Calculated properties

ZrTiPd (space group P4/nmm) was studied in PBEsol+DMFT, where its largest lasting moment of a d shell in the paramagnet equals 0.130 μB, its largest instantaneous moment of a d shell equals 1.666 μB and its mass enhancement of the quasiparticles equals 1.087. Within SevenNet-0+D3(BJ) (machine-learned potential), Zn2HgCd3Te6 (space group P3m1, No. 156) is found to have a formation energy of -0.32 eV/atom. Within r2SCAN+D3(BJ)-ATM, AlAg2F5 (space group Immm, No. 71) (remark: doubtful) is found to have a hole mass (harmonic mean over directions) of 4.694 m_e. YCoH6 (space group R-3m) was studied in GAM, where its calculated smallest direct gap equals 1.675 eV. Within DFT-PBEsol, In2S3 (space group C2/c, No. 15) is found to have a lowest optical phonon at the zone centre (negative if imaginary) of -45.13 cm⁻¹. InCd2KSe4 (space group I-42m, No. 121) (+2% biaxial strain in the (001) plane) was studied in DFT-PBEsol (remark: doubtful: it relaxed to a cell whose proportions differ from the given one's by over 8%), where its lowest optical phonon at the zone centre (negative if imaginary) equals 34.01 cm⁻¹. Within DFT-HSE06, Ru2TaMg (space group Fm-3m, No. 225) is found to have a density of states within about 0.2 eV of the Fermi level of 0.547 states/eV per atom and a mean Fermi velocity of 5.254 10⁵ m/s. WC-type RuB was studied in DFT-HSE06, where its volume equals 9.9 Å³/atom. Sb4GaPAs4 (space group R3m, No. 160) (on the lattice of In4GaPAs4) was studied in DFT-HSE06, where its calculated band gap equals 0.00 eV. In2Al3P4As (space group R3m) was studied in PET-OMat-S (machine-learned potential), where its shear modulus (Hill average) equals 37.17 GPa, its Young's modulus (Hill average) equals 94.32 GPa, its elastic constant C11 equals 122.0 GPa, its elastic constant C12 equals 41.81 GPa, its elastic constant C13 equals 36.46 GPa and its elastic constant C33 equals 139.0 GPa. BiLaBa2O6 (space group C2/m, No. 12) (-3% uniaxial strain along [010]) was studied in DFT-r2SCAN, where its volume equals 16.8 Å³/atom. AgScBaTeSe2 (space group Cmc2_1, No. 36) was studied in DFT-r2SCAN, where its density equals 5.801 g/cm³, its mean distance to the nearest neighbour equals 2.749 Å, its lattice constant a equals 4.252 Å, its lattice constant b equals 14.37 Å, its lattice constant c equals 10.79 Å and its mean distance from Se to its 3 nearest neighbours equals 2.684 Å. Within DFT-HSE06, Mo2P3 (space group P-6m2, No. 187) (+0.75% biaxial strain in the (0001) plane) (remark: without LO-TO splitting) is found to have a highest zone-center phonon frequency of 587 cm-1. AuSr2As (space group Fm-3m, No. 225) was studied in DFT-r2SCAN, where its formation energy equals -1.12 eV/atom. Within r2SCAN+D3(BJ)-ATM, AlLaO3 (space group Imma, No. 74) is found to have a volume of 10.8 Å³/atom. As measured, AlLaO3 (Pm-3m) has a volume of 11.08 Å³/atom (diffraction). Within DFT-PBEsol, Ca2Ag3Ga (space group Cm) is found to have a bulk modulus of 59 GPa. Na2PtSe2 (space group Cmc21) (-1.2% uniaxial strain along [010]) was studied in PET-MAD-S 1.6 (machine-learned potential), where its lowest optical phonon at the zone centre (negative if imaginary) equals 20.61 cm⁻¹. Ag7P (space group Fm-3m) was studied in DFT-r2SCAN (remark: doubtful), where its density of states within about 0.2 eV of the Fermi level equals 0.275 states/eV per atom. Within DFT-PBEsol, Na (space group Im-3m, No. 229) (-0.75% biaxial strain in the (111) plane) is found to have a phonon-limited resistivity at 300 K of 3.6 μΩ cm. Measurements on unstrained Na (bcc, Im-3m) find a resistivity of 4.6 μΩ cm (293 K). LaRhIn5 (space group P4/mmm) was studied in DFT-r2SCAN, where its density of states within about 0.2 eV of the Fermi level equals 0.323 states/eV per atom. Within DFT-PBEsol, Hf2MgC (space group P6_3/mmc, No. 194) (remark: doubtful: the average over energy may be far from the value at the Fermi level itself, and can even change the other way) is found to have a density of states within about 0.2 eV of the Fermi level of 0.680 states/eV per atom. Within DFT-r2SCAN, RuInAs (space group P-62m, No. 189) is found to have a formation energy of 0.13 eV/atom. V2AlC MAX phase (space group P63/mmc) was studied in DFT-r2SCAN, where its density of states within about 0.2 eV of the Fermi level equals 0.543 states/eV per atom. Within DFT-HSE06, NaRbTeCl6 (space group P312, No. 149) (-3.6% uniaxial strain along [1-100], other dimensions held) is found to have a calculated band gap of 3.91 eV. Al2LuSi2 (space group P-3m1, No. 164) was studied in DFT-PBEsol (remark: without LO-TO splitting), where its highest zone-center phonon frequency equals 383 cm-1. AlRhPt2 (space group P4/mmm, No. 123) was studied in r2SCAN+rVV10, where its volume equals 14.2 Å³/atom. Lu2La4O9 (space group P-3m1, No. 164) was studied in r2SCAN+D3(BJ)-ATM, where its calculated smallest direct gap equals 4.378 eV. LuLiC2O6 (space group R-3, No. 148) (+1.6% uniaxial strain along [0001]) was studied in r2SCAN+D4, where its static dielectric constant equals 10.7. YNbO4 (space group P2/c) was studied in DFT-HSE06, where its calculated smallest direct gap equals 5.429 eV. Experimentally, YNbO4 (C2/c) has a band gap of 4.1 eV. Within DFT-r2SCAN, LaY3Pd4O10 (space group Pm) (+1.2% biaxial strain in the (001) plane) is found to have a volume of 13.0 Å³/atom. InCsH4 (space group F-43m, No. 216) was studied in PET-OMAD-S (machine-learned potential), where its lowest optical phonon at the zone centre (negative if imaginary) equals -124.7 cm⁻¹. La2AuSi (space group Pmmm) was studied in MACE-MPA-0 (machine-learned potential) (remark: doubtful: it relaxed to a cell whose proportions differ from the given one's by over 8%), where its volume equals 26.4 Å³/atom.